Task: estimate the HISS result for monoclinic SrCaBi4O8 (No. 8).
Answer: computed E_gap 4.2 eV

Q: What does HSE03 give for τ-MnAl (-2.4% biaxial strain in the (110) plane)?
A: The computed E_gap is 0.0 eV.

Q: What does HSE06 give for orthorhombic ScSbO4 (No. 65) (-3% biaxial strain in the (010) plane, other dimensions held)?
A: The computed E_gap is 4.1 eV.

Q: What does HSE06 give for rhombohedral ZrHgS2 (No. 166)?
A: The computed E_gap is 0.5 eV.

Q: What does SCAN+rVV10 give for monoclinic Sr2SnPbSi (No. 6) (+2.4% biaxial strain in the (010) plane)?
A: The computed E_gap is 0.0 eV.

Task: estimate the HSE06 result for cubic W6RuCo (No. 200).
Answer: computed E_gap 0.0 eV

Q: What does r²SCAN-L give for double perovskite Ba2InTaO6?
A: The computed E_gap is 4.4 eV.

Task: estimate the HISS result for tetragonal Ta2HfC2Si (No. 107).
Answer: computed E_gap 0.0 eV

Q: What does PBEsol give for HgZn2SSe2 (Imm2)?
A: The computed E_gap is 0.4 eV.

Task: estimate the HSE06 result for trigonal SrFe2O6 (No. 162) (remark: not the ground state).
Answer: computed E_gap 2.3 eV

Q: What does HSEsol give for BaZnGa (P63/mmc)?
A: The computed E_gap is 0.0 eV.

Q: What does PBE0 give for AgNCO (Cmcm)?
A: The computed E_gap is 4.0 eV.
Experimentally, it has an optical gap of 4.0 eV (optical).